First-principles data

Calculations on Ca2LaNbO6 [Fm-3m] with SevenNet-l3i5 (machine-learned potential) yield a volume of 16.1 Å³/atom.
With GW (G₀W₀@PBE), we obtain for ScNbO4 [P-4m2] a calculated smallest direct gap of 3.220 eV. When ScNbO4 (monoclinic wolframite-type, P2/c) is measured, the band gap is 4.8 eV (powder, UV-vis diffuse reflectance).
With LDA, we obtain for Cd5Hg3Te8 [Pm] (Pm order with 54% unlike pairs) a volume of 33.3 Å³/atom.
With CHGNet 0.3.0 (machine-learned potential), we obtain for Mg2Pb [Fm-3m] a shear modulus (Hill average) of 0.84 GPa, a Young's modulus (Hill average) of 2.50 GPa, an elastic constant C11 of 32.11 GPa, an elastic constant C12 of 29.40 GPa, an elastic constant C44 of 0.61 GPa and a Poisson's ratio (Hill average) of 0.486. In experiments on it, the shear modulus is 28.4 GPa (Voigt average from measured stiffnesses), the Young's modulus is 68.2 GPa, the C11 is 71.7 GPa, the C12 is 22.1 GPa, the C44 is 30.9 GPa and the Poisson's ratio is 0.21.
Calculations on GaAlO3 [P21, No. 4] (uniaxially strained by +1.5% along [100]) with PBEsol yield an energy relative to the unstrained cell of 0.741 meV/atom and a uniaxial stress, positive in tension of 1.309 GPa.
With PBEsol, we obtain for GeSi2O6 [C222, No. 21] (uniaxially strained by +3% along [001]) an energy relative to the unstrained cell of 3.252 meV/atom and a uniaxial stress, positive in tension of 2.490 GPa.
Calculations on Nb2TeC [Imm2, No. 44] with PBE (remark: doubtful: it includes the strain energy of another functional's geometry) yield a formation energy of 0.02 eV/atom.
Calculations on Cu2AsBr [P3m1, No. 156] (uniaxially strained by -1.5% along [11-20]) with SevenNet-0 (machine-learned potential) yield a volume of 20.6 Å³/atom.
With PBE, we obtain for HgZn3SeSTe2 [Cm] a formation energy of -0.46 eV/atom.
With MACE-MPA-0 (machine-learned potential), we obtain for Ba2RuSnO6 [P4/mmm] an elastic constant C44 of 78.01 GPa.
With PET-MAD-S 1.6 (machine-learned potential), we obtain for TaZrPt2Te8 [P2/m, No. 10] (remark: doubtful: it relaxed to a cell whose proportions differ from the given one's by over 8%) a lowest optical phonon at the zone centre (negative if imaginary) of -85.41 cm⁻¹.
Calculations on Na2Ca6BiSbO12 [R-3] with SevenNet-l3i5 (machine-learned potential) yield a shear modulus (Hill average) of 41.56 GPa, a Young's modulus (Hill average) of 106.2 GPa, an elastic constant C11 of 120.7 GPa, an elastic constant C12 of 62.88 GPa, an elastic constant C13 of 41.65 GPa and an elastic constant C33 of 189.2 GPa.